Calculated properties

With r2SCAN+U, we obtain for Sr3Mn2O8 in R-3m a theoretical band gap of 2.24 eV. As measured, Ta2Si (I4/mcm) has a formation enthalpy of -126 kJ/mol (298 K). Calculations on Ta₂Si in I4/mcm with r2SCAN yield a formation energy of -0.61 eV/atom. When O (solid) is measured, the density is 1.568 g/cm³ (0 K). Calculations on O in Fmmm with r2SCAN+D4 yield a density of 1.81 g/cm³ and an energy above competing phases of -67 meV/atom. With r2SCAN+U+rVV10, we obtain for MnBr₂ in I4̄2d a net magnetic moment of 0.00 μB/atom. In the lab, SbOF (Pnma) shows a volume of 16.62 Å³/atom (diffraction). With PBE, we obtain for SbOF in Ibam a volume of 14.7 Å³/atom. With r2SCAN+U, we obtain for LiCoP₃O₉ in P2₁2₁2₁ (remark: the magnetic order is undecided) a net magnetic moment of 0.21 μB/atom. As measured, BaIF (P4/nmm) has a volume of 28.74 Å³/atom (diffraction). With optB86b-vdW, we obtain for matlockite-type BaIF a volume of 28.4 Å³/atom. With r2SCAN, we obtain for K₂MnIrO₆ in Fm3̄m a volume of 11.3 Å³/atom.